First-principles data

- copper(I) chromite (space group R-3m): r²SCANh calculated least direct gap 3.15 eV; vs experiment: smallest direct gap = 3.24 eV (powder, 295 K, diffuse reflectance)
- spinel cadmium indium oxide: HSEsol calculated least direct gap 2.63 eV
- cubic silver tungsten oxide, r²SCAN-relaxed geometry: GLLB-SC calculated least direct gap 3.63 eV; vs experiment: band gap = 3.21 eV (powder, diffuse reflectance)
- Ba4B11O20F (space group Cmc21), on the r2SCAN structure: r²SCAN0 calculated least direct gap 7.74 eV
- bütschliite K2Ca(CO3)2: HSE06 hybrid DFT calculated least direct gap 6.17 eV
- monoclinic dicopper tin trisulfide: HSE06+D3 calculated least direct gap 0.85 eV
- orthorhombic calcium silicon nitride, r²SCAN-relaxed geometry: HSE06 with spin-orbit coupling calculated least direct gap 4.75 eV; vs experiment: optical gap = 4.16 eV (orthorhombic, powder, diffuse reflection spectrum)
- alpha-aluminium oxide (space group R-3c): HSE06+D3 calculated least direct gap 8.43 eV; vs experiment: band gap = 8.7 eV (hR10, ceramic, >99% purity)
- marcasite-type osmium diphosphide, r²SCAN-relaxed geometry: LC-ωPBE calculated least direct gap 6.00 eV
- RbSn2Br5 (space group I4/mcm), geometry from r2SCAN plus rVV10 nonlocal correlation: r²SCANh calculated least direct gap 3.33 eV; vs experiment: band gap = 3.08 eV (powder, diffuse reflectance)
- LiSrAlF6 (space group P-31c): HSEsol calculated least direct gap 9.80 eV; vs experiment: optical gap = 10.4 eV (optical absorption edge)
- CuNb3O8 (space group P21/c): B3LYP calculated least direct gap 2.52 eV; vs experiment: smallest direct gap = 1.45 eV (powder, optical absorption edge)